Calculated properties

When Pb$_2$SSe (R$\bar{3}$m) is calculated with mBJ, the calculated widest band gap in the vicinity of the Fermi level is 0.922 eV and the calculated E$_{LUMO}$ − E$_{HOMO}$ is 0.922 eV. Experimentally, PbS0.5Se0.5 (alloy, Fm-3m) has a band gap of 0.33 eV (300 K).
We ran LAK on a nitrogen-for-oxygen substitution (next to 1 Hf and 2 Ti) in HfGeZrTiO$_8$ (Pm) (6.25% N doping) (remark: doubtful) and found that its calculated widest band gap in the vicinity of the Fermi level is 1.520 eV.
When the (010) surface of IrPd3 (P21/m) (7.7 Å film) is calculated with PBEsol, the calculated electronic band gap is 0.00 eV.
When Ti3C2Si (P63/mmc) is calculated with r²SCAN, the electronic density of states near the Fermi level (within about 0.4 eV) is 0.296 states/eV per atom.
When a gallium-for-silicon substitution (site 2 of 2) in PtPdSi$_2$ (Pmn2$_1$) (6.25% Ga doping) is calculated with PBEsol, the electronic density of states near the Fermi level (within about 0.4 eV) is 0.247 states/eV per atom.
When HfGeO$_4$ (100) (Cmmm) (12.9 Å thin film) is calculated with LDA, the EA is 6.91 eV.
When a neutral H interstitial in Tl2WCl6 (Fm-3m) (36-atom cell) is calculated with LDA (remark: doubtful), the electronic density of states near the Fermi level (within about 0.4 eV) is 0.683 states/eV per atom.
When Ga4Al2N5P (P3m1) is calculated with r²SCAN, the electronic density of states near the Fermi level (within about 0.4 eV) is 0.038 states/eV per atom.